Computed values

* RbInTe2, (101) film, about 8 Å thick, with Cs for the outermost Rb: HSEsol calculated smallest valence-to-conduction band gap at the same k-point 2.253 eV
* NiCu₂(111) surface (Fm3̄m), 9.5 Å film: DFT (PBE) vacuum work function 5.07 eV
* TaNb2P3 (P-6m2), (11-20) surface, 5.0 Å film: SevenNet-0 (machine-learned potential) E_surf 1.77 J/m²
* FeIn2S4 (I41/amd), Au substituting for Fe, 1 in 4: DFT (PBE) lattice parameter a 7.586 Å, c 10.72 Å, average distance from the dopant site to its 4 nearest neighbors 2.488 Å, per-atom volume change ΔV/V_0 1.636 %
* W2C (P-31m), neutral C interstitial, 27-atom cell, C-rich: DFT (PBEsol) E_form 1.23 eV
* FeTeS(100) surface (Pmn2₁), 9.0 Å film: AM05 (remark: doubtful) vacuum work function 4.78 eV
* InGaPAs (R3m), neutral In-on-As antisite, under -0.75% of biaxial strain in the (0001) plane (on the ordered crystal's own axes), 28-atom cell: DFT (PBE) mean radial shift ⟨Δr⟩ of the defect's first neighbours (negative if inward) 0.122 Å, largest host-atom relaxation distance 0.138 Å
* InGaSSe (R3m): PBE0@PBE calculated energy gap 1.63 eV
* ZrTa2C3 (P-3m1), neutral Zr vacancy, 24-atom cell, from the pure elements: DFT (PBEsol) E_form 6.40 eV
* BaCaNb₂O₆ (P4mm): DFT (r2SCAN) calculated energy gap 0.00 eV
* oP10-FeB₄(010) surface, 7.9 Å film: DFT (PBE) (remark: doubtful: it includes the strain energy of another functional's geometry) E_surf 3.53 J/m²
* FeB, thin film exposing the (001) face, about 8 Å thick: DFT (PBEsol) mean density of states in a window of roughly ±0.2 eV centred on E_F 0.668 states/eV per atom, spin polarization near the Fermi level -45.18 %, largest local magnetic moment (spin contribution) 1.793 Bohr magnetons
* Si₉C(100) surface (Imm2), 7.3 Å film: DFT-LDA vacuum work function 4.92 eV
* Ta, thin film exposing the (110) face, about 14 Å thick, with Ti for the outermost Ta: DFT (PBEsol) mean nearest-neighbour distance 2.745 Å, thickness between the outermost atoms 11.27 Å, first-neighbor distance from a substitutional site to the film's host atoms 2.697 Å
* Mg₂CdZnO₄ (P3m1): MACE-MPA-0+D3(BJ) (machine-learned potential) lowest optical phonon frequency at Γ (imaginary shown as negative) 48.12 1/cm
* AlGa₂PAs₂(100) surface (Imm2), 6.0 Å film: HSE06@PBE calculated energy gap 1.04 eV
* LaNi₂SiGe (I4mm): DFT (PBEsol) lattice parameter a 4.111 Å, c 9.685 Å, D_calc 7.244 g cm⁻³, mean nearest-neighbour distance 2.489 Å, closest atom–atom distance 2.309 Å
* MnGaGe(100) surface (P4/nmm), 7.9 Å film: DFT (PBEsol) (remark: doubtful: it includes the strain energy of another functional's geometry) E_surf 1.42 J/m²
* orthorhombic ZnSiN₂(010) surface, 9.5 Å film: PBE+D3(BJ) calculated energy gap 2.56 eV
* Ag₂AlGaTe₄ (I4̄), neutral Ag vacancy defect (Vac_Ag) (site 2 of 2), 32-atom cell: r²SCAN+D3(BJ) calculated largest gap near E_F 1.167 eV, calculated ε(lowest unoccupied) − ε(highest occupied) 0.000 eV
* V₂CAs MAX phase(112̄0) surface, 4.6 Å film: SevenNet-0 (machine-learned potential) E_surf 2.04 J/m²
* In₂Ga₃AlN₆ (P3m1): PET-OMat-S (machine-learned potential) compression modulus 148 GPa
* Cd2TeS (Cm): MACE-MPA-0 (machine-learned potential) E_mix (ref. CdS and CdTe, both P63mc) 20.41 meV atom⁻¹
* tungstenite (WS₂) (P6₃/mmc): rev-vdW-DF2 cell volume per atom 18.0 Å³ per atom; vs experimental value: volume = 17.68 Å³/atom (diffraction)
* B2 CoAl (Pm-3m), neutral Co vacancy, 32-atom cell, Co-rich: PET-OMat-S (machine-learned potential) E_form 1.39 eV
* TiCrN₂(110) surface (P4/mmm), 6.2 Å film: DFT (PBEsol) vacuum work function 3.51 eV
* β-Si3N4 (P63/m), neutral N vacancy (site 1 of 2), 28-atom cell: DFT (PBEsol) mean radial shift ⟨Δr⟩ of the defect's first neighbours (negative if inward) -0.093 Å, largest host-atom relaxation distance 0.095 Å
* MnCoNi2 (Pmmm), (110) surface, 6.2 Å film: DFT (PBE) (remark: doubtful) mean density of states in a window of roughly ±0.2 eV centred on E_F 1.130 states/eV per atom, spin polarization near the Fermi level -59.12 %
* Ag2CuSn (Pmn21), (100) surface, 4.6 Å film: PET-OMat-S (machine-learned potential) E_surf 0.61 J/m²
* Ta₂WNb₂MoC₃N₃ (Cm): DFT (r2SCAN) cell volume per atom 10.6 Å³ per atom
* Mg₂BeCd₂Te₅(112̄0) surface (R3m), 4.5 Å film: r²SCAN+rVV10 (remark: doubtful: it includes the strain energy of another functional's geometry) E_surf 0.32 J/m²
* BaPtP (P2₁3), Te-for-P substitution (Te_P), 1 in 8: r²SCAN+rVV10 (remark: doubtful: it includes the strain energy of another functional's geometry) energy of substitution 0.42 eV